{"formula": "YAlSe₂S", "sg": "Pnma", "xc": "r2SCAN+rVV10", "mean atomic volume [Å^3/atom]": 21}
{"formula": "Cs₂Li₂TiO₄", "sg": "P1̄", "case": "(0 1 1)-oriented surface", "xc": "r2SCAN meta-GGA", "surface energy σ [J m-2]": 0.4}
{"formula": "NaCuSiS₃", "sg": "Cc", "xc": "r2SCAN meta-GGA", "enthalpy of formation [eV/atom]": -0.8}
{"formula": "TiSnO₃", "sg": "R3m", "xc": "r2SCANh, of the electrons alone, at long wavelengths", "optical birefringence": 0.270, "refractive index": 2.518}
{"formula": "NaMgBr2Cl", "sg": "Pnma", "xc": "r2SCAN meta-GGA", "r2SCAN-calculated ε_inf": 3.02}
{"formula": "LaScTe₃", "sg": "Pnma", "case": "temperature: 600, bands: hse06, carriers: electrons, doping: 19", "xc": "strained cells' levels (r2SCAN, without spin-orbit coupling)", "electron deformation potential [eV]": 1.2}
{"formula": "ScAl₂MoO₆", "sg": "R3̄m", "case": "temperature: 300, grain: 20", "xc": "Boltzmann equation in r2SCAN+U", "mean relative phonon linewidth at 300 K (BTE, r2SCAN+U) [%]": 0.86, "relative contribution of phonon coherences to the lattice thermal conductivity at 300 K (BTE, r2SCAN+U) [%]": 1.66}
{"formula": "scheelite-type LuVO₄", "sg": "I4₁/a", "xc": "r2SCAN meta-GGA", "mean atomic volume [Å^3/atom]": 11, "lab value": "LuVO4 (I41/amd): volume = 12.80 Å³/atom (298 K, diffraction)"}
{"formula": "Mg2Ni3O8", "sg": "C2/m", "xc": "perturbation theory (r2SCAN+U)", "high-frequency dielectric constant used as input to AMSET": 7.5}
{"formula": "PbTa₂O₆", "sg": "P4/mmm", "xc": "G0W0 from r2SCAN, with spin-orbit coupling where it matters, at 300 K", "DOS mass of electrons m_de from G0W0 quasiparticle bands [m₀]": 0.92}
{"formula": "Hf₂Ir", "sg": "Fd3̄m", "xc": "r2SCAN meta-GGA", "enthalpy of formation [eV/atom]": -0.8}
{"formula": "NaLiC₁₂", "sg": "P6̄m2", "case": "spin-orbit: if heavy", "xc": "isotropic Eliashberg theory in r2SCAN", "T_c (iso. Eliashberg, r2SCAN, incl. any SOC correction) [K]": 0.9}
{"formula": "LiBi₃Te₂", "sg": "R3̄m", "xc": "r2SCAN+rVV10", "K_0 [GPa]": 33}
{"formula": "raspite-type PbWO₄", "xc": "r2SCAN meta-GGA", "shear modulus [GPa]": 29, "Young's modulus E [GPa]": 75}
{"formula": "ZrOsSb", "sg": "F4̄3m", "xc": "r2SCAN meta-GGA", "total magnetic moment per atom [Bohr magnetons per atom]": 0.0}
{"formula": "Y₆Al₂BC", "sg": "Fm3̄m", "case": "(1 1 0)-oriented surface", "xc": "r2SCAN meta-GGA", "electron work function [eV]": 2.6}